DFT results

PtTi5O12 (Pnc2) / r2SCAN+U / magnetic moment per atom: 0.0 Bohr magnetons per atom
SrCoGa6 (P4/mmm, tetragonal), (201) surface, no spin / r2SCAN meta-GGA / E_surf: 1.0 J m-2
BaAgC8 (P6mm) / r2SCAN+rVV10 / theoretical density: 3.71 g cm⁻³ / energy relative to the most stable decomposition products: 55 meV atom⁻¹ / energy of cohesion: 6.76 eV/atom / density of states at the Fermi level: 0.24 per eV per atom
Ca3GeTe4 (R3m, rhombohedral), (11-20) surface / r2SCAN+rVV10 / E_surf: 0.6 J m-2
InPS4 (I-4, tetragonal) / the study of doping limits (r2SCAN+rVV10, against HSE06's band edges) / E_pin(p-type) − E_VBM: 0.38 eV / n-type doping limit below the conduction band minimum: 0.97 eV
NaCaReO5 (P4/nmm, tetragonal) / HSE06 hybrid DFT / calculated band gap Eg: 3.2 eV
Lu8Hf6O23 (P1, triclinic) / r2SCAN meta-GGA / formation energy from the elements: -3.8 eV/atom
Ba3NTe (Cmcm, orthorhombic), (100) surface / DFT (PBEsol) / E_surf: 0.3 J m-2
calcium telluride (P6_3/mmc, hexagonal), (11-28) surface / r2SCAN+rVV10 / E_surf: 0.7 J m-2
titanium monosilicide (Cmcm, orthorhombic), (101) surface / r2SCAN meta-GGA / work function: 4.4 eV
GaAl3Ge4As4O24 (P-3, trigonal) / r2SCAN+rVV10 / CBM effective mass: 0.35 m_e
Cs3VMo2(SO4)6 (P-3, trigonal) / r2SCAN+U / elastic shear modulus: 20 GPa / elastic modulus (E): 48 GPa
NaSbO3·H2O (C2/m) / r2SCAN+rVV10 / theoretical density: 4.01 g cm⁻³ / energy relative to the most stable decomposition products: 5 meV atom⁻¹ / energy of cohesion: 4.04 eV/atom
cadmium tin phosphide chalcopyrite / r2SCAN+rVV10 / bulk elastic modulus: 68 GPa
Ta4Os (I4/m) / r2SCAN meta-GGA / theoretical density: 17.78 g cm⁻³ / energy relative to the most stable decomposition products: 21 meV atom⁻¹ / energy of cohesion: 8.27 eV/atom / density of states at the Fermi level: 0.54 per eV per atom
Ti3NbTc4 (I4/mmm), (104) surface / r2SCAN meta-GGA / E_surf: 2.9 J m-2
TiWO5 (C2/m, monoclinic), (101) surface, on: cation / r2SCAN+U / ΔE_ads(H2O) at a metal/metalloid cation site: -0.63 eV / ΔE_ads(NH3) at a metal/metalloid cation site: -0.82 eV / E_ads(H2O) − E_ads(NH3) on a metal or metalloid ion: 0.19 eV
NaGeB3O7 (Pna2_1, orthorhombic) / r2SCAN meta-GGA / calculated band gap Eg: 5.4 eV
BaLaRuGeO (P4/nmm), (001) surface / r2SCAN meta-GGA / work function: 2.3 eV
CsRb2As2Cl9 (P-3m1, trigonal) / HSE06 hybrid DFT / calculated band gap Eg: 3.1 eV
L10 silver antimony telluride / r2SCAN+rVV10 / mean atomic volume: 28 A^3/atom [experimental value: volume = 27.91 Å³/atom (293 K, diffraction)]
cubic BaPtAs / r2SCAN meta-GGA / magnetic moment per atom: 0.0 Bohr magnetons per atom
ScTiRh2SbTe (P-4m2, tetragonal), (113) surface / r2SCAN meta-GGA / E_surf: 1.4 J m-2
NaLi2Sr8Cu2Si4Cl5 (R-3m, rhombohedral) / r2SCAN+rVV10, with faces that a learned potential relaxed and DFT didn't / nanoparticle formation energy ΔEf at a size of 5 nm, using slab models relaxed only with a machine-learned interatomic potential: -1.144 eV/atom
orthorhombic samarium manganite / r2SCAN+U / bulk elastic modulus: 164 GPa [experimental value: bulk modulus = 149 GPa (orthorhombic perovskite, 300 K, synchrotron powder XRD in diamond anvil cell)]
RhTi23O48 (Cm), element: O, u: Ti 0 / r2SCAN+U with 0 eV on Ti / surface V_O formation energy: 3.63 eV
Ca4Sb2Te (I-42d, tetragonal) / r2SCAN+rVV10 / theoretical density: 4.20 g cm⁻³ / energy relative to the most stable decomposition products: -21 meV atom⁻¹ / energy of cohesion: 3.86 eV/atom
Fe5RhB2O12 (P2_1/m, monoclinic) / r2SCAN+U / bulk elastic modulus: 200 GPa
Hg2Zn3Sn5P10 (Fdd2, orthorhombic) / r2SCAN+rVV10 / hydrogenic donor binding energy: 4.3 meV / hydrogenic donor radius: 114.8 Å / ε_static (point-charge screening): 14.7
Zr31N32 (Pm-3m, cubic), dilute O impurity / r2SCAN meta-GGA / ΔH_sol(O on N site): -3.05 eV / heat of solution of oxygen on the nitrogen sublattice at the solubility limit: 1.16 eV / volume change per O atom substituting for N: 0.1 Å3
Nb3Se8Br4 (P2/m, monoclinic) / a learned potential, on slabs that it relaxed and DFT didn't / weighted surface energy ⟨γ⟩ from the Wulff construction (slabs optimised with an ML potential, not with DFT): 0.21 J m-2 / area fraction of the dominant facet family in the Wulff shape (MLIP-relaxed slabs, no DFT relaxation): 39 % / flatness of the Wulff construction from slabs optimized with a machine-learned interatomic potential and not with DFT: 1.61 / equilibrium morphology elongation (slabs optimised with an ML potential, not with DFT): 1.73 / Wulff particle sphericity Ψ (surface slabs relaxed by a machine-learning force field, not DFT): 0.82
Sr16YHf7O32 (Pm, monoclinic) / PBE0 / formation energy from the elements: -3.2 eV/atom